Computed values

Within PET-OMat-S (machine-learned potential), Mg2Zn3S2Se3 [Imm2] (-1% biaxial strain in the (010) plane) is found to have a mean atomic volume of 23 Å³/atom.
GeHfS2Te2 [P-3m1] was studied in r2SCAN+rVV10, where its mean atomic volume equals 24 Å³/atom.
Np2Te5 [P42/nmc] was studied in DFT (PBEsol), where its mean atomic volume equals 28 Å³/atom.
C10H6Te2 [P-1] was studied in rVV10, where its mean atomic volume equals 13 Å³/atom. In experiments on C10H6Te2 (P-1), the volume is 13.11 Å³/atom (298 K, diffraction).
SrCaIr3Rh [R-3m] (R-3m order with 75% unlike pairs) was studied in DFT (r2SCAN), where its mean atomic volume equals 18 Å³/atom.
Within DFT (r2SCAN), TiW [P42/mmc] is found to have a mean atomic volume of 16 Å³/atom.
PtSe2 [Pa-3] was studied in GFN1-xTB (tight binding), where its mean atomic volume equals 20 Å³/atom. In the lab, PtSe2 (P-3m1) shows a volume of 20.18 Å³/atom (diffraction).
Within DFT (r2SCAN), MoCo2Al3 [P4/mmm] is found to have a mean atomic volume of 13 Å³/atom.